First-principles data

At the hybrid DFT (HSE06) level, Nb2Ta4C3 (P3m1, #156) shows a theoretical band gap of 0.0 eV.
According to vdW-DF-cx, Lu2SbTe (R3m) has a theoretical band gap of 0.0 eV.
According to DFT (LDA), Ni2PdMoGe2 (P4mm, #99) has a theoretical band gap of 0.0 eV.
Measurements on Al2GaN3 (alloy, P63mc) find a band gap of 4.87 eV (film, optical transmittance and reflectance). At the hybrid DFT (HSE06) level, Al2GaN3 (P31m, #157) shows a theoretical band gap of 4.8 eV.
According to DFT (r2SCAN), ZnPd (P213, #198) has a theoretical band gap of 0.0 eV.
According to PBEsol+DMFT, MnMoWNb (Imm2, #44) has a theoretical band gap of 0.0 eV.
According to hybrid DFT (HSE06), Cr2Ti2C3 (C2/m, #12) has a theoretical band gap of 0.0 eV.
According to DD-r2SCANH, Ga2AlBN4 (P-42m) (+1.5% biaxial strain in the (001) plane, other dimensions held) has a theoretical band gap of 4.5 eV.
According to HSEsol+SOC, Zn7S6Se (R3m) has a theoretical band gap of 2.5 eV.
According to OFR2, B33 PtHf has a theoretical band gap of 0.0 eV.
At the HSE12s level, AuLiNi6Pt4 (I4/mmm, #139) (constrained to the Pt4Pd6LiAu lattice) shows a theoretical band gap of 0.0 eV.
At the LAK level, ZrHfS3Te (P3m1, #156) shows a theoretical band gap of 0.0 eV.